Computed values

When vacancy-ordered double perovskite Cl6Cs2Pb (with the lattice vectors of Cs2GeCl6) is calculated with evGW@r2SCAN, the calculated band gap is 4.16 eV. When In3P2Bi (I-4m2) is calculated with hybrid DFT (HSE06), the calculated band gap is 0.00 eV. When AgAs2In3S2 (P-4m2) (under 4.5 GPa pressure) is calculated with MN15, the calculated band gap is 2.23 eV. When CdIn4P4Se (R3m) (+1.2% shear, axes [1-100] and [11-20]) is calculated with AM05, the calculated band gap is 0.40 eV. When Al2CS (P-4m2) (+2.25% shear strain between [001] and [110]) is calculated with DFT (r2SCAN), the calculated band gap is 0.77 eV. We ran DSH on Al6O12W (R-3) (under 4 GPa pressure) and found that its calculated band gap is 5.84 eV. When CsIr3Rb2S6 (Cm) is calculated with hybrid DFT (HSE06), the calculated band gap is 2.33 eV. When SnTi2Zn2 (Cmmm) is calculated with hybrid DFT (HSE06), the calculated band gap is 0.00 eV. When ordered AlP0.8As0.2 (I-4) (under 2 GPa pressure) is calculated with RS-DDH, the calculated band gap is 2.17 eV. We ran AM05 on BiCdF6Li (P3) and found that its calculated band gap is 4.42 eV. We ran r2SCAN+D4+SOC on ordered Cs0.5Rb0.5CdP (P4mm) and found that its calculated band gap is 0.81 eV. When Cs6OTe2 (P-3m1) is calculated with hybrid DFT (HSE06), the calculated band gap is 2.61 eV. We ran DFT (LDA) on Bi4O4Se3 (Amm2) and found that its calculated band gap is 0.52 eV. When Ba2AuP (Fm-3m) is calculated with DFT (PBEsol), the calculated band gap is 0.57 eV. When BeCuInSe3 (Cm) is calculated with PBE0, the calculated band gap is 2.07 eV. When ordered PtS0.5Se0.5 (P-4m2) ([110] axis strained by -3%, remaining dimensions unchanged) is calculated with hybrid DFT (HSE06), the calculated band gap is 1.47 eV. We ran hybrid DFT (HSE06) on In7PAs6 (R3m) (-2% uniaxial strain along [11-20]) and found that its calculated band gap is 0.41 eV. When Pb5S2Se2Te (R3m) (+2% uniaxial strain along [0001], other dimensions held) is calculated with r2SCAN+rVV10, the calculated band gap is 0.61 eV. When half-Heusler BiFeNb is calculated with hybrid DFT (HSE06), the calculated band gap is 1.43 eV. When ScZnZr4 (Cmmm) (with the lattice vectors of ScZr4Mg) is calculated with DFT (r2SCAN), the calculated band gap is 0.00 eV. We ran BLYP on Pd3Bi (Pmmn) and found that its calculated band gap is 0.00 eV. When Ge2S3 (R-3) (uniaxial strain ε = +2% along [0001]) is calculated with GAM, the calculated band gap is 0.50 eV. When PbSeSn4Te4 (I4mm) (biaxial ε_∥ = +1%, (100) plane) is calculated with r2SCANh, the calculated band gap is 0.49 eV. When pyrite-type O2Zn ((001)-plane biaxial strain: -4.5%, cell clamped out of plane) is calculated with DFT (PBEsol), the calculated band gap is 2.25 eV. Measurements on O2Zn (Pa-3) find a band gap of 4.6 eV (nanostructure, optical absorption). When BGa5N6 (P3m1) is calculated with DFT (PBEsol), the calculated band gap is 2.00 eV. When O9Si4Sn (C2) is calculated with DFT (PBEsol), the calculated band gap is 3.39 eV. We ran PBEsol+D3 on Al4AsBa2Si3 (P-4m2) and found that its calculated band gap is 0.00 eV. We ran BLYP on LiBSe2 (I-42d) (at 4.5 GPa) and found that its calculated band gap is 2.22 eV. We ran HSEsol on Ba2BiP3Zn4 (C222) and found that its calculated band gap is 0.00 eV. We ran hybrid DFT (HSE06) on Cu2Ta3 (I4/mmm) (with the lattice vectors of V3Cu2) and found that its calculated band gap is 0.00 eV. When ordered K0.5Rb0.5MgBi (P4mm) is calculated with hybrid DFT (HSE06), the calculated band gap is 0.94 eV. We ran hybrid DFT (HSE06) on cubic BaO3Zr (uniaxial strain ε = +1% along [001]) and found that its calculated band gap is 4.61 eV. In the lab, unstrained BaO3Zr (Pm-3m) shows a band gap of 4.97 eV (powder, 295 K, diffuse reflectance).